Formula  Symmetry  System  Method  Remark  Bulk modulus [GPa]  measured
Li2TaPO6  P4/m  -  SevenNet-l3i5 (machine-learned potential)  -  169  -
MnCoNi2  Pmmm  -  PET-OMat-S (machine-learned potential)  -  155  -
B2 AgMg  -  -  PBE  -  64  bulk modulus 64.8 GPa (beta', single crystal, 350 K, from single-crystal elastic constants)
LiPbAs  P42/mmc  -  PET-MAD-S 1.6 (machine-learned potential)  -  35  -
lanthanum niobate  P2/c  cell parameters taken from YNbO4  MACE-MPA-0 (machine-learned potential)  -  204  unstrained LaNbO4 (C2/c): bulk modulus 111 GPa
tantalum tetratelluride  P4/mcc  -  PBEsol  -  39  -
Hf3Si3N8  R3  -  SevenNet-l3i5 (machine-learned potential)  -  157  -
W3GaC  Pm-3m  -  SevenNet-l3i5 (machine-learned potential)  -  232  -
Ag2Se  Pn-3m  -  PBE  -  35  -
In3ClBr2  P-6m2  -  PET-OMat-S (machine-learned potential)  -  17  -
FePd3  P4/mmm  -  EAM (force field)  not the ground state  186  FePd3 (atomically ordered cubic (Cu3Au type), Pm-3m): bulk modulus 183 GPa (high-pressure powder neutron diffraction)
NbWCo6  P-6m2  -  MACE-MPA-0 (machine-learned potential)  -  249  -
ordered In0.2Ga0.4Al0.4As  Imm2  -  SevenNet-l3i5 (machine-learned potential)  -  59  -
Mg6CdS7  R-3m  -  MACE-MPA-0 (machine-learned potential)  -  72  -
NbAlMo  P3m1  -  MACE-MPA-0 (machine-learned potential)  -  190  -
GaAl2As2Bi  P3m1  -  LDA  -  61  -
Zr2InB  P6_3/mmc  -  MACE-MPA-0 (machine-learned potential)  -  96  -
cubic indium phosphide  F-43m  -  r2SCAN  -  69  bulk modulus 71 GPa (cubic)
ordered W0.25Mo0.75N  P-6m2  -  PET-OMAD-S (machine-learned potential)  -  349  -
ordered Sn0.5Ge0.5  Pmma  -  r2SCAN  -  54  -
Ti2NbVSi8  C222  -  PET-MAD-S 1.6 (machine-learned potential)  -  148  -
NaCuAs  P63/mmc  -  SevenNet-l3i5 (machine-learned potential)  -  42  -
TaW  Imma  -  PET-MAD-S 1.6 (machine-learned potential)  -  183  -
L12 Ni3Ge  Pm-3m  -  MACE-MPA-0 (machine-learned potential)  -  189  -
LiCdPdSn  F-43m  -  PBEsol  -  86  -
ordered Si0.5Ge0.5  Cm  -  PBEsol  -  82  -
GaYN2  P3m1  -  PBEsol  -  129  -
ordered Ge0.125Si0.875  Pm  cell parameters taken from SnSi7  r2SCAN  -  71  -
Ge2SbInS5  P3m1  -  r²SCAN+rVV10  -  39  -
cubic gallium antimonide  -  -  PBE+D3  -  48  bulk modulus 57 GPa
diamond-cubic germanium  Fd-3m  -  rVV10  -  54  bulk modulus 74.9 GPa (diamond structure, 295 K)
Mn2FeSb  F-43m  -  MACE-MPA-0 (machine-learned potential)  -  121  -